Calculated properties

tetragonal Sr2LaNbO6 [I4/m, no. 87] by HSE06 → volume 15.1 Å³/atom
wurtzite GaAs [P63mc] by HSE06 → theoretical band gap 1.29 eV; vs experiment: GaAs (F-43m): band gap = 1.4 eV (300 K)
anti-CdI2-type Ti2O [P-3m1, no. 164], under +3% shear between [11-20] and [1-100] by PBEsol (remark: without LO-TO splitting) → top optical phonon 512 cm-1
trigonal GeTe2 [P-3m1, no. 164], using the PtTe2 cell parameters by SevenNet-l3i5 (machine-learned potential) → lowest optical phonon at the zone centre (negative if imaginary) 57.91 cm⁻¹
orthorhombic NiAsS [Pmn2_1, no. 31] by SevenNet-l3i5 (machine-learned potential) → volume 15.9 Å³/atom; vs experiment: NiAsS (P213): volume = 15.34 Å³/atom (diffraction)
orthorhombic ordered Sn0.1Si0.4Ge0.5 [Imm2, no. 44] by r2SCAN+SOC → volume 22.6 Å³/atom
rhombohedral COS [R3m, no. 160], external pressure of 3 GPa by r2SCANh → theoretical smallest direct gap 5.711 eV
SrMgAsBr [P4/nmm] by r²SCAN → lowest optical phonon at the zone centre (negative if imaginary) 31.91 cm⁻¹, mean electronic relative permittivity 6.278, long-wavelength refractive index (mean over directions) 2.506, birefringence (extraordinary less ordinary index) -0.309